- C6H6I2N2O (space group P-1): r2SCAN+D3(BJ)-ATM volume 13.3 Å³ per atom [experiment: volume 13.46 Å³/atom (293 K, diffraction)]
- ZrMn6GaPb5 (space group P-6m2): SevenNet-0 (machine-learned potential) (remark: not the ground state) elastic constant C44 23.09 GPa, Poisson's ratio (Hill average) 0.267, longitudinal speed of sound in a polycrystal 3.295 km/s, transverse speed of sound in a polycrystal 1.857 km/s, elastic Debye temperature 231.3 K
- high-temperature BaSiO₃, -2.4% (100) biaxial strain: r²SCAN hole mass (harmonic mean over directions) 7.613 m_e, energy relative to the unstrained cell 7.325 meV/atom, mean in-plane stress, positive in tension -2.844 GPa
- RuS2 (space group Pnnm): r²SCAN density 5.954 g/cm³, mean distance to the nearest neighbour 2.265 Å, lattice constant a 4.560 Å, lattice constant b 5.646 Å, lattice constant c 3.579 Å, mean distance from the Ru site to its 6 nearest neighbours 2.351 Å [experiment: RuS2 (laurite, Pa-3): density 6.211 g/cm³ (calculated from X-ray cell)]
- CaCrCl₆ (space group R3̄): HSE bulk modulus 19 GPa
- PS₂ (space group P3̄m1): rev-vdW-DF2 volume 18.0 Å³ per atom
- Nb3MoC2N2 (space group P3m1): PET-OMat-S (machine-learned potential) shear modulus (Hill average) 150.3 GPa, Young's modulus (Hill average) 387.2 GPa, elastic constant C11 512.6 GPa, elastic constant C12 203.8 GPa, elastic constant C13 190.1 GPa, elastic constant C33 544.2 GPa
- AgCrF₅ (space group Immm), AFM, alternating (110) planes: GGA-PBEsol net moment 0.00 μB per atom